First-principles data

compound	space group	case	functional	remark	result	measured
barium zirconium selenide	Pm-3m	-	DFT-r2SCAN	-	mean atomic volume 29 Å^3/atom	-
ordered ScZn0.75Mg0.25	R-3m	-	BLYP	-	N(E) within ~0.2 eV of E_F 1.055 states/eV per atom	-
TiIn3N4	Pm	-	DFT-HSE06	-	E_form -0.2 eV atom⁻¹	-
Mg2NbPd2Au	I4/mmm	-	DFT-PBEsol	-	polycrystalline longitudinal sound velocity 4.667 km s⁻¹; v_t (polycrystal) 2.492 km s⁻¹; elastic Debye temperature θ_D 329.0 K	-
BaCa	Cmmm	on the lattice of BaSr	DFT-PBEsol	-	ρ(300 K) 59 uOhm cm	-
La2Ni4ZnGe3	P-4m2	-	optB88-vdW	-	N(E) within ~0.2 eV of E_F 0.654 states/eV per atom	-
B12AsP	R3m	-	DFT-r2SCAN	-	lattice thermal conductivity at 300 K, averaged over x, y and z 138.0 W/mK; lattice contribution to the thermal conductivity normal to the c axis at 300 K 142.3 W/mK; κ_ph ∥ c at 300 K 129.5 W/mK; Tr(κ_L)/3 at 300 K with zero isotopic mass variance 150.4 W/mK	-
BiGaO3	Cm	+1% biaxial strain in the (001) plane	AM05	-	mean atomic volume 13 Å^3/atom	-
SrNaN	Cmcm	-	optB88-vdW	-	mean atomic volume 18 Å^3/atom	-
HfSi2GeO8	Cmm2	-	DFT-HSE06	-	mean atomic volume 9 Å^3/atom	-
AlInP2	Cm	-	DFT-r2SCAN	-	mean nearest-neighbour (NN) distance of indium for a coordination number of 4 2.532 angstrom; mean nearest-neighbour (NN) distance of aluminum for a coordination number of 4 2.395 angstrom	-
BeAl2Te3Se	P1	-1.5% uniaxial strain along [100]	DFT (LDA)	-	mean atomic volume 26 Å^3/atom	-
AlAsO4	P3121	+1.5% biaxial strain in the (0001) plane, other dimensions held	r2SCAN+rVV10	-	calculated E_g^dir 4.979 eV	-
KNCO	R3m	-	DFT-HSE06	-	calculated electronic band gap 5.8 eV	-
Cu2MnSiSe4	I-42m	+0.8% biaxial strain in the (001) plane	DFT-PBEsol	without LO-TO splitting	maximum zone-center phonon frequency (no LO-TO splitting) 386 cm⁻¹	-
magnesium hafnate	R3c	-	SevenNet-l3i5 (machine-learned potential)	-	ω_max(Γ) of the simulation cell 724.1 cm⁻¹	-
Zr3MnO	Pm-3m	-3% uniaxial strain along [110]	PBEsol+U	-	N(E) within ~0.2 eV of E_F 0.946 states/eV per atom; spin polarisation in the vicinity of the Fermi level -30.63 %; largest atomic spin magnetic moment 4.277 μB	-
Ni5SbTe2	I4/mmm	-	rVV10	-	lowest zone-center optical phonon frequency (negative if imaginary) 62.52 cm⁻¹	-
Rb2Li2SnO4	C2/m	-	DFT-r2SCAN	-	calculated E_g^dir 3.632 eV	-
AuAl	Pnma	-	vdW-DF	-	lowest zone-center optical phonon frequency (negative if imaginary) 39.62 cm⁻¹	-
ordered Cd0.2Zn0.8Se	R3m	-2.25% biaxial strain in the (0001) plane, other dimensions held	vdW-DF2	-	strain energy 10.24 meV/atom; average in-plane stress (tensile positive) -2.720 GPa	-
InS	Pnnm	-1% biaxial strain in the (100) plane	r2SCAN+rVV10	-	mean atomic volume 24 Å^3/atom	unstrained InS (Pnnm): volume 23.29 Å³/atom (diffraction)
BaZnAgGe2	I-4m2	-	DFT-PBEsol	-	N(E) within ~0.2 eV of E_F 0.293 states/eV per atom; G_Hill 37.09 GPa; Young's modulus (Voigt–Reuss–Hill average) 93.29 GPa; elastic modulus C11 112.9 GPa; elastic modulus C12 33.78 GPa; elastic modulus C13 46.45 GPa	-
MgCdZn4Se2Te4	C222	-	DFT-PBEsol	-	mean atomic volume 28 Å^3/atom	-
BaAgZnIn	R3m	-	DFT-r2SCAN	-	mean atomic volume 28 Å^3/atom	-
Ti4W	I4/m	-	DFT-PBEsol	-	N(E) within ~0.2 eV of E_F 1.592 states/eV per atom; G_Hill 48.36 GPa; Young's modulus (Voigt–Reuss–Hill average) 129.2 GPa; elastic modulus C11 179.0 GPa; elastic modulus C12 105.0 GPa; elastic modulus C13 96.09 GPa	-
CrO	P42/mmc	-	DFT-PBEsol	not the ground state	mean atomic volume 11 Å^3/atom	-
ScAgSe2	P-3m1	-	PET-OMAD-S (machine-learned potential)	-	E_form -1.1 eV atom⁻¹	-
Zr2S4Br3Cl	P1	-	vdW-DF-C09	-	mean atomic volume 25 Å^3/atom	-
BeCd2Te3	P3m1	-1.2% biaxial strain in the (0001) plane	DFT-PBEsol	doubtful	orientationally averaged electronic relative permittivity ε_r,∞ 8.532; orientationally averaged refractive index in the long-wavelength limit 2.921	-
WAl5	R32	-	MACE-MPA-0 (machine-learned potential)	-	lowest zone-center optical phonon frequency (negative if imaginary) 153.3 cm⁻¹	-
Ba2SrCaTa2O9	P-3m1	-	DFT-r2SCAN	doubtful: the cell and its end members may not have kept one structure	mixing enthalpy with respect to P-3m1 Ba3CaTa2O9 and P-3m1 Sr3CaTa2O9 -4.504 meV/atom	-